{"formula": "Ba5In4Te4S7", "sg": "Imm2", "case": "on the r2SCAN+rVV10 structure", "xc": "G0W0 from PBE", "calculated least direct gap [eV]": 2.24, "measured": "band gap = 2.13 eV (optical absorption edge)"}
{"formula": "Ag2MoI4O14", "sg": "C2/c, #15", "xc": "HSE06+D3", "calculated least direct gap [eV]": 3.62}
{"formula": "fluorite TbO2", "sg": "Fm-3m, #225", "case": "valence configuration includes 4f", "xc": "PBE0", "calculated least direct gap [eV]": 3.44, "measured": "optical gap = 2.0 eV (for charge transfer from O 2p to Tb 4f, at an unstated temperature, by diffuse reflectance)"}
{"formula": "γ-Ag2WO4", "sg": "Fd-3m, #227", "case": "r2SCAN-optimized structure", "xc": "B3LYP", "calculated least direct gap [eV]": 3.67, "measured": "band gap = 3.21 eV (powder, diffuse reflectance)"}
{"formula": "TbFeO3", "sg": "Pnma, #62", "xc": "r2SCAN0", "remark": "4f levels left out", "calculated least direct gap [eV]": 5.12}
{"formula": "BiCu3S3", "sg": "P212121", "xc": "PBE0", "calculated least direct gap [eV]": 2.52, "measured": "BiCu3S3 (P212121): smallest direct gap = 1.18 eV (film, 80 K, optical absorption onset)"}
{"formula": "HgCl2", "sg": "Pnma", "xc": "BLYP", "remark": "it relaxed far from the starting structure", "calculated least direct gap [eV]": 3.27, "measured": "optical gap = 4.45 eV (300 K, optical absorption edge)"}
{"formula": "Li2ZnGe", "sg": "F-43m, #216", "xc": "HSE06", "calculated least direct gap [eV]": 1.24}
{"formula": "AgIO3", "sg": "Pca21, #29", "case": "cell and ions relaxed in r2SCAN+rVV10", "xc": "HSE06", "calculated least direct gap [eV]": 3.90, "measured": "band gap = 3.4 eV (approximate value)"}
{"formula": "tetragonal KN3", "xc": "LDA", "calculated least direct gap [eV]": 4.15}
{"formula": "Cs2HgSn3Se8", "sg": "P212121, #19", "xc": "PBE0", "calculated least direct gap [eV]": 2.85, "measured": "band gap = 1.96 eV (orthorhombic)"}
{"formula": "tetragonal Na3SbS4", "xc": "r2SCAN+D3", "calculated least direct gap [eV]": 2.40}
{"formula": "α-Cd3P2", "sg": "P42/nmc, #137", "case": "r2SCAN-optimized structure", "xc": "LAK", "calculated least direct gap [eV]": 0.78, "measured": "band gap = 0.55 eV (tetragonal, low (cryogenic) temperature)"}
{"formula": "layered Cs3Sb2I9", "case": "cell and ions relaxed in r2SCAN+rVV10", "xc": "evGW0", "calculated least direct gap [eV]": 2.53}
{"formula": "wurtzite BeO", "xc": "HSEsol", "calculated least direct gap [eV]": 9.68, "measured": "band gap = 10.6 eV"}
{"formula": "Tl2CdSnSe4", "sg": "I-42m, #121", "case": "cell and ions relaxed in r2SCAN+rVV10", "xc": "G0W0 from r2SCAN", "calculated least direct gap [eV]": 1.56, "measured": "band gap = 1.39 eV (optical)"}
{"formula": "α-CdSO4", "xc": "HSE06+D3", "calculated least direct gap [eV]": 5.69}
{"formula": "γ-Si3N4", "xc": "SCAN", "calculated least direct gap [eV]": 4.04, "measured": "band gap = 4.8 eV (cubic spinel, powder, soft X-ray absorption and emission spectroscopy)"}
{"formula": "CaTaO2N", "sg": "Pmc21, #26", "case": "r2SCAN-optimized structure", "xc": "HSE06 with spin-orbit coupling", "calculated least direct gap [eV]": 2.70, "measured": "CaTaO2N (orthorhombic perovskite, Pnma): band gap = 2.47 eV (powder, UV-vis diffuse reflectance)"}
{"formula": "orthorhombic GeS2", "sg": "Fdd2", "xc": "r2SCANh", "calculated least direct gap [eV]": 3.60}
{"formula": "α-Li2O", "case": "r2SCAN-optimized structure", "xc": "PBE0", "calculated least direct gap [eV]": 7.89}
{"formula": "Na7Co2O6", "sg": "C2/c, #15", "case": "r2SCAN-optimized structure", "xc": "HSE06", "calculated least direct gap [eV]": 1.54}
{"formula": "Li2SiO3", "sg": "Cmc21, #36", "case": "r2SCAN-optimized structure", "xc": "G0W0 from r2SCAN", "calculated least direct gap [eV]": 9.32}
{"formula": "ZnIn2Te4", "sg": "I-4", "case": "on the r2SCAN+rVV10 structure", "xc": "r2SCANh", "calculated least direct gap [eV]": 1.87, "measured": "smallest direct gap = 1.87 eV (reflectivity)"}